Calculated properties

Task: estimate the HSE result for LaMgO(BO3) [#62].
Answer: net magnetic moment 0.00 μB/atom

Q: What does r2SCAN+rVV10 give for orthorhombic cesium molybdate?
A: The density is 4.53 g/cm³, the energy above competing phases is -153 meV/atom and the cohesive energy is 5.03 eV/atom.
Measurements on it find a density of 4.38 g/cm³ (orthorhombic, 298 K).

Task: estimate the a learned potential, quasi-harmonic to first order, on a structure that the potential relaxed and DFT didn't result for Pd3Ga [#140].
Answer: mean linear thermal expansion at 300 K by a learned potential 11.5 10⁻⁶/K, mean linear thermal expansion from 300 to 1000 K by a learned potential 11.9 10⁻⁶/K, mean Grüneisen parameter at 300 K by a learned potential 2.20, thermal pressure coefficient at 300 K by a learned potential 6.03 MPa/K, thermal expansion along a at 300 K by a learned potential 13.1 10⁻⁶/K and thermal expansion along b at 300 K by a learned potential 13.1 10⁻⁶/K

Q: What does r2SCAN+rVV10 give for RaTeI [Pnma]?
A: The net magnetic moment is 0.00 μB/atom.

Task: estimate the r²SCAN result for Na2NbWO5N [#7].
Answer: electronic permittivity 5.54

Task: estimate the r²SCAN result for YNiP [I41md].
Answer: net magnetic moment 0.00 μB/atom

Task: estimate the HSE result for RbMgAs [P4/nmm].
Answer: calculated band gap 1.78 eV

Q: What does HSE give for GaSiP [#8]?
A: The net magnetic moment is 0.00 μB/atom.

Task: estimate the r2SCAN+rVV10 result for Ir3Sn7 [#229].
Answer: formation energy -0.28 eV/atom

Task: estimate the r²SCAN result for CdGeO3 ilmenite [R-3].
Answer: electronic permittivity by r2SCAN 4.21

Q: What does HSE give for BiSeI [Pnma]?
A: The calculated least direct gap is 2.21 eV.
Experimentally, BiSeI (Pnma) has a smallest direct gap of 1.39 eV (film, room-temperature photoluminescence peak).

Q: What does r²SCAN give for Sr3PbS4 [#221]?
A: The mean mass of the heavier carrier is 0.24 mₑ.